Calculations on Ta2S5 (space group I4/mmm) with PBEsol yield a volume of 33.2 Å³ per atom. Experiment gives ZrS (P4/nmm) a volume of 19.88 Å³/atom (diffraction). With PBE, we obtain for WC-type ZrS (space group P-6m2) a volume of 17.9 Å³ per atom. With PBE, we obtain for ThCr2Si2-type BaCo2As2 (magnetic moments reversed on every other (100) plane) a volume of 19.6 Å³ per atom. In the lab, unstrained Re3B (Cmcm) shows a volume of 12.21 Å³/atom (diffraction). With PET-OMat-S (machine-learned potential), we obtain for Re3B (space group Cmcm) (under uniaxial strain of +3% in the [010] direction) a volume of 12.7 Å³ per atom. Calculations on Cr2HfAlN4 (space group P2/m) with PET-OMat-S (machine-learned potential) yield a volume of 9.5 Å³ per atom. With PBE, we obtain for Ta4WTiC6 (space group C2/m) (-1.2% biaxial strain in the (100) plane) a volume of 10.8 Å³ per atom. Calculations on Li6CSe (space group R-3m) with SevenNet-l3i5 (machine-learned potential) yield a volume of 11.8 Å³ per atom. With PBE+U, we obtain for GdCu3S3 (space group R-3) a volume of 18.1 Å³ per atom.